Calculated properties

Re2P (Pnma) by optB86b-vdW → ΔHf -0.29 eV atom⁻¹
chromous orthosilicate (Fddd) by PBE+U → ΔHf -2.45 eV atom⁻¹
intermetallic TiFe (Pm-3m) by HSEsol → ΔHf -0.13 eV atom⁻¹ [experiment: formation enthalpy -45 kJ/mol, or -0.233 eV per atom (at 298 K, by solution calorimetry)]
thallium cadmium tin selenide Tl2CdSnSe4 (I-42m) by LAK → ΔHf -0.60 eV atom⁻¹